At the SevenNet-l3i5 (machine-learned potential) level, orthorhombic Na2TaNbO6 (Pmm2) (remark: without LO-TO splitting) shows a top optical phonon of 849 cm-1.

At the MACE-MPA-0 (machine-learned potential) level, MgO (F-43m) shows a volume of 12.2 Å³/atom. As measured, MgO (Fm-3m) has a volume of 9.33 Å³/atom (diffraction).

According to Tersoff (force field), hexagonal-diamond Ge (P63/mmc) (+1.5% biaxial strain in the (0001) plane, other dimensions held) has an energy relative to the unstrained cell of 6.023 meV/atom and a mean in-plane stress, positive in tension of 2.742 GPa.

At the PBE0 level, wurtzite AlSb (-0.75% biaxial strain in the (0001) plane) shows a calculated band gap of 2.33 eV. Experimentally, unstrained AlSb (F-43m) has a band gap of 1.58 eV (indirect).

At the GW (G0W0@PBEsol) level, AlB3N4 (Pm) (+2% uniaxial strain along [100], other dimensions held) shows a calculated band gap of 4.30 eV.

At the PBE+U level, Na2TiMn3O8 (Cc) shows a lattice constant a of 6.252 Å, a lattice constant b of 10.32 Å, a lattice constant c of 10.17 Å and a β of the conventional cell of 97.10 °.

At the WC level, orthorhombic Sc2PI (Fmmm) (at 3 GPa) shows a calculated band gap of 0.00 eV.

According to DFT-PBE, hexagonal SmCo3Ga2 (P6/mmm) has a lattice constant a of 9.058 Å and a lattice constant c of 3.841 Å.

At the r2SCANh level, wurtzite AlN (P63mc) shows a calculated smallest direct gap of 5.585 eV. As measured, it has a band gap of 6.3 eV (wurtzite, 298 K).

At the TPSS level, ZrTaTi6Si8 (Pmm2) (remark: doubtful: it includes the strain energy of another functional's geometry) shows an energy of formation of -0.54 eV/atom.

At the DFT-PBE level, HfVO4 (I-4m2) (-3% biaxial strain in the (001) plane, other dimensions held) shows a net moment of 0.17 μB/atom.

At the DFT (r2SCAN) level, cubic K2AuInCl6 (Fm-3m) shows a calculated band gap of 0.00 eV.

At the RPBE level, alpha-CsPbI3 shows a Poisson's ratio (Hill average) of 0.293, a longitudinal speed of sound in a polycrystal of 2.173 km/s, a transverse speed of sound in a polycrystal of 1.177 km/s and an elastic Debye temperature of 101.9 K.

At the GFN1-xTB (tight binding) level, Ga5AlAs6 (Cm) (-0.5% biaxial strain in the (001) plane) shows a volume of 23.5 Å³/atom.

According to PBE+D3(BJ), SmSI-type HfNCl (+0.5% biaxial strain in the (0001) plane) has a lowest optical phonon at the zone centre (negative if imaginary) of 107.2 cm⁻¹, a mean electronic relative permittivity of 5.147, a long-wavelength refractive index (mean over directions) of 2.269 and a birefringence (extraordinary less ordinary index) of -0.362.

According to DFT (r2SCAN), tetragonal W3P (I-42m) has a density of 16.59 g/cm³, a mean distance to the nearest neighbour of 2.463 Å, a lattice constant a of 9.833 Å, a lattice constant c of 4.825 Å and a mean distance from the W site to its first shell of neighbours of 2.856 Å. Measurements on it find a = 9.858, c = 4.8 Å (α-V3S type).